face-centered cubic Rh: theory against experiment

### Melting point
| source | value | notes |
|---|---|---|
| DFT-PBEsol | 2211 K | calculated |
| DFT-r2SCAN | 1934 K | calculated |
| experiment | 2239 K | fcc |

### C11
| source | value | notes |
|---|---|---|
| PBE0 | 479 GPa | calculated |
| HSE06+D3 | 527 GPa | calculated |
| vdW-DF3-opt2 | 439 GPa | calculated |
| DFT-HSE06 | 475 GPa | calculated |
| DFT-PBEsol | 472.1 GPa | calculated |
| BLYP | 343 GPa | calculated |
| PET-OMAD-S (machine-learned potential) | 472.7 GPa | calculated |
| OFR2 | 461 GPa | calculated |
| SevenNet-l3i5 (machine-learned potential) | 347.2 GPa | calculated |
| r²SCAN+D4 | 461 GPa | calculated |
| CHGNet 0.3.0 (machine-learned potential) | 272.2 GPa | calculated |
| PET-MAD-S 1.6 (machine-learned potential) | 388.3 GPa | calculated |
| DFT-r2SCAN | 447.3 GPa | calculated |
| B3LYP | 401 GPa | calculated |
| experiment | 413 GPa | fcc, 300 K |

### C44
| source | value | notes |
|---|---|---|
| revPBE | 176 GPa | calculated |
| PBE0 | 216 GPa | calculated |
| vdW-DF-C09 | 207.9 GPa | calculated |
| HSEsol | 225 GPa | calculated |
| CHGNet 0.3.0 (machine-learned potential) | 76.93 GPa | calculated |
| BEEF-vdW | 172 GPa | calculated |
| MACE-MPA-0 (machine-learned potential) | 185.8 GPa | calculated |
| DFT-r2SCAN | 197.2 GPa | calculated |
| DFT-PBEsol | 212.1 GPa | calculated |
| BLYP | 143 GPa | calculated |
| DFT (LDA) | 223.2 GPa | calculated |
| PET-MAD-S 1.6 (machine-learned potential) | 176.7 GPa | calculated |
| B3LYP | 159 GPa | calculated |
| DFT-PBE | 185.8 GPa | calculated |
| experiment | 184 GPa | single crystal |
| experiment | 184.1 GPa | single crystal, 300 K |